When rhombohedral HS₂V (#160) (+1% [1-100] uniaxial strain) is calculated with r2SCAN+D3(BJ), the hole mass (harmonic mean over directions) is 2.209 m_e, the energy relative to the unstrained cell is 0.821 meV/atom and the uniaxial stress, positive in tension is 1.994 GPa.

We ran hybrid DFT (HSE06) on cubic bismuth tantalum oxide (Bi₂Ta₂O₇) (#227) and found that its calculated band gap is 0.00 eV.

We ran r2SCAN+rVV10 on C5H8F4N2O (C2/c) and found that its calculated band gap is 4.83 eV.

We ran HISS on monoclinic BaO₉Si₄ (#5) and found that its lowest optical phonon at the zone centre (negative if imaginary) is 39.86 cm⁻¹.

We ran HSE06+BSE on tetragonal thallium zinc fluoride (Tl₂ZnF₄) (#139) (ε_biax = +2% in the (001) plane) and found that its binding energy of the lowest direct exciton is 0.626 eV, its onset of strong absorption (10 per μm) is 4.360 eV, its reflectance at 589 nm is 11.56 % and its refractive index at 589 nm is 2.030.

We ran DFT (PBEsol) on rhombohedral Pd₃InSnBi intermetallic (#146) and found that its volume is 20.1 Å³/atom.

When tetragonal B₂Co₉Ge₄ (#121) (+4.5% [001] uniaxial strain, lateral dimensions fixed) is calculated with PBEsol+DMFT, the largest lasting moment of a d shell in the paramagnet is 0.321 μB, the largest instantaneous moment of a d shell is 1.443 μB and the mass enhancement of the quasiparticles is 1.616.

We ran HSE06+D3 on monoclinic FH₃Si (#14) (sheared by +1.5% between the [001] and [010] axes) (remark: doubtful) and found that its hole mass (harmonic mean over directions) is 2.405 m_e.

When tetragonal chromium iron gallium nitride (Cr₂FeGaN) (#123) (ε_biax = +2.4% in the (001) plane) is calculated with DFT (PBEsol), the volume is 11.0 Å³/atom.

We ran WC on orthorhombic barium iron copper oxide (Ba₃Fe₂CuO₈) (#47) and found that its density of states within about 0.4 eV of the Fermi level is 0.269 states/eV per atom, its spin polarisation near the Fermi level is -22.59 % and its largest spin moment on one atom is 3.119 μB.

We ran HSE12s on tetragonal AuCu₂Ag intermetallic (#123) and found that its elastic Debye temperature is 214.6 K.

We ran MS-PBEl on Ni4PtAl5 (P4/mmm) (remark: doubtful: it includes the strain energy of another functional's geometry) and found that its formation energy is -0.76 eV/atom.

When tetragonal WFeIr₆ intermetallic (#123) is calculated with MACE-MPA-0 (machine-learned potential), the bulk modulus is 346 GPa.

We ran HLE16 on monoclinic strontium lutetium bismuth oxide (Sr₂LuBiO₆) (#12) (remark: doubtful) and found that its hole mass (harmonic mean over directions) is 2.768 m_e.

When rhombohedral CaCdO₆SeZn (#146) (fixed CaZnCdTeO₆ cell) is calculated with B3PW91 (remark: doubtful: a control may not isolate what it is meant to, or may not be quite as described), the onset of strong absorption (10 per μm) is 4.373 eV.

We ran PET-OMat-S (machine-learned potential) on rhombohedral molybdenum cobalt silicide (MoCo₃Si₄) (#146) (ε_biax = -1% in the (0001) plane) and found that its volume is 12.0 Å³/atom.

We ran optPBE-vdW on orthorhombic lead tin selenide (PbSn₂Se₃) (#71) and found that its volume is 29.1 Å³/atom.

When Cr2B3 (Cmcm) (-0.5% uniaxial strain along [010]) is calculated with BEEF-vdW, the volume is 7.8 Å³/atom. Experiment gives unstrained Cr2B3 (Cmcm) a volume of 8.10 Å³/atom (diffraction).

We ran AM05 on tetragonal Sc₂In intermetallic (#139) (remark: doubtful: it includes the strain energy of another functional's geometry) and found that its formation energy is -0.34 eV/atom.

We ran hybrid DFT (HSE06) on tetragonal Nb₃Al intermetallic (#123) and found that its density of states within about 0.2 eV of the Fermi level is 0.463 states/eV per atom.

When orthorhombic MoRuCo intermetallic (#38) (ε_biax = -0.5% in the (001) plane) is calculated with DFT (PBEsol), the density of states within about 0.2 eV of the Fermi level is 0.965 states/eV per atom, the energy relative to the unstrained cell is 1.109 meV/atom and the mean in-plane stress, positive in tension is -2.828 GPa.

We ran hybrid DFT (HSE06) on pyrite IrS₂ and found that its bulk modulus is 193 GPa.

When Cd3Hg5O8 (P1) (at 8 GPa) is calculated with rev-vdW-DF2, the volume is 13.8 Å³/atom.

We ran WC on CdMgO2 (Cmc21) and found that its calculated band gap is 0.63 eV.

We ran GFN1-xTB (tight binding) on Ge4Si3C (R3m) (+3% biaxial strain in the (11-20) plane) and found that its density of states within about 0.2 eV of the Fermi level is 0.139 states/eV per atom, its energy relative to the unstrained cell is 10.42 meV/atom and its mean in-plane stress, positive in tension is 2.241 GPa.

We ran hybrid DFT (HSE06) on trigonal calcium strontium niobium oxide (Ca₃SrNb₂O₉) (#164) and found that its calculated smallest direct gap is 4.471 eV.

We ran r2SCAN+D4 on C6H3Cl2NO2 (P21/m) (at 4 GPa) and found that its mean electron effective mass is 1.88 m_e.

We ran DFT (PBEsol) on orthorhombic As₂B₅PSb₂ (#44) (remark: doubtful: the gap is so narrow that the bands may be inverted) and found that its hole mass (harmonic mean over directions) is 0.233 m_e.

When cubic TiIrCuIn intermetallic (#216) is calculated with SCAN, the density of states within about 0.2 eV of the Fermi level is 0.785 states/eV per atom and the mean Fermi velocity is 3.150 10⁵ m/s.

We ran hybrid DFT (HSE06) on Sn6SiGe3 (Imm2) and found that its calculated band gap is 0.00 eV.

When Ba3CaS4 (I4/mmm) is calculated with hybrid DFT (HSE06), the calculated band gap is 3.19 eV.

We ran vdW-DF-cx on tetragonal Br₂Cl₂K₂Mg (#139) and found that its hole mass (harmonic mean over directions) is 1.808 m_e.